Calculated properties

MACE-MPA-0 (machine-learned potential) gives ordered Ga0.5Al0.5P (P-4m2) (+1% (001) biaxial strain) a frequency of the lowest Γ-point optical mode (negative values denote imaginary frequencies) of 88.04 cm^-1. r²SCAN gives MgO (Fm-3m) (-2.4% biaxial strain in the (001) plane) a hole effective mass (harmonic mean over directions) of 0.947 m_0. LDA gives aluminium oxide (Al2O3) (P3_121) an atomic volume of 12 Å^3/atom. Experimentally, Al2O3 (R-3c) has a volume of 8.50 Å³/atom (diffraction). CHGNet 0.3.0 (machine-learned potential) gives calcium tin oxide (CaSnO3) (R3m) (external pressure of 4 GPa) an atomic volume of 13 Å^3/atom. In the lab, CaSnO3 (Pm-3m) at ambient pressure shows a volume of 10.97 Å³/atom (diffraction). MACE-MPA-0 (machine-learned potential) predicts that ordered Cd0.25Zn0.75Te (R3m) has an atomic volume of 32 Å^3/atom. GLLB-SC gives ordered W0.5Mo0.5Se2 (P-6m2) ((0001) in-plane biaxial strain of +1.6%, no out-of-plane cell relaxation) a calculated lowest direct band-gap energy E_dir of 1.418 eV. In experiments on unstrained W0.5Mo0.5Se2 (alloy, P63/mmc), the smallest direct gap is 1.56 eV (optical absorption at room temperature). PBEsol gives InMn2P3 (P-6m2) (external pressure of 9 GPa) a lattice parameter a of 3.580 Å, a unit cell dimension c of 7.497 Å, a theoretical density of 6.337 g cm⁻³, an average nearest-neighbour interatomic distance of 2.276 Å and an In-site bond length averaged over the 8 nearest neighbours of 2.732 Å. PBE+D3 gives a 2D sheet of Br2ClI3Sb2 (remark: doubtful) an IP of 6.3 eV. PBEsol gives InN3Sc2 (Immm) an atomic volume of 12 Å^3/atom. HSE06@PBE gives ordered Cd0.5Zn0.5Se (R3m) ((0001) in-plane biaxial strain of +4.5%, no out-of-plane cell relaxation) a calculated lowest direct band-gap energy E_dir of 1.349 eV. In experiments on unstrained Cd0.5Zn0.5Se (alloy, F-43m), the band gap is 2.1 eV (experimental value quoted from Adachi's 2009 compilation). LDA predicts that PbSnSeTe (P4/mmm) (-3% biaxial strain in the (001) plane) has a strain energy of 27.33 meV/atom and a mean in-plane stress (negative in compression) of -5.477 GPa. r2SCAN+D3(BJ) predicts that S4SnTi (Cm) has an atomic volume of 21 Å^3/atom. PBE predicts that HfO6Si2 (C2) has a hole effective mass (harmonic mean over directions) of 3.999 m_0. PBE gives Co3NiSi8 (C2/m) (+1% (001) biaxial strain) a density of states within about 0.4 eV of the Fermi energy of 0.269 states/eV per atom, a strain energy of 1.922 meV/atom and a mean in-plane stress (negative in compression) of 2.377 GPa. r²SCAN predicts that AgGaSTe (Fmmm) (at 1 GPa) has an atomic volume of 22 Å^3/atom. LDA predicts that PdTi (Pm-3m) (keeping the CoTi lattice) has a density of states within about 0.2 eV of the Fermi energy of 1.342 states/eV per atom and an average electron speed at the Fermi level of 4.198 10⁵ m/s. PBEsol predicts that In2Te5 (I4/m) (+1.5% uniaxial strain along [001]) has a frequency of the lowest Γ-point optical mode (negative values denote imaginary frequencies) of 39.28 cm^-1. r²SCAN predicts that C2ErV (R-3m) (keeping the ErNbC2 lattice) (remark: doubtful: the cell isn't fully relaxed) has a magnetic moment of 0.7 μ_B/atom. PET-OMat-S (machine-learned potential) predicts that IrNiRu2 (P-6m2) has a Voigt–Reuss–Hill shear modulus of 127.8 GPa, a modulus of elasticity (Hill average) of 332.0 GPa, a C11 of 476.1 GPa, a C12 of 181.9 GPa, a C13 of 173.3 GPa and a C33 of 473.2 GPa. LDA gives W (Im-3m) a theoretical density of 19.69 g cm⁻³, an average nearest-neighbour interatomic distance of 2.721 Å, a lattice parameter a of 3.142 Å and a W-site bond length averaged over the 8 nearest neighbours of 2.721 Å. As measured, it has a density of 19.3 g/cm³ (cubic) and a = 3.165 Å (cubic, 293 K, asymmetric X-ray film method). BLYP gives O9Pb3SnTi2 (Cm) (uniaxial [010] strain of +0.5%) (remark: doubtful: the cell may not be fully relaxed) an electron effective mass m* of 1.25 m_0. PBEsol predicts that Hf2O9Pb3Zr (P4mm) has an atomic volume of 14 Å^3/atom. LDA gives NbRu (Pm-3m) (keeping the HfRu lattice) a density of states within about 0.2 eV of the Fermi energy of 1.763 states/eV per atom and an average electron speed at the Fermi level of 2.816 10⁵ m/s. PBEsol predicts that Mg2O6SiSn (R3) (uniaxial [0001] strain of -3%) has an average strain perpendicular to the loading direction of 0.503 %.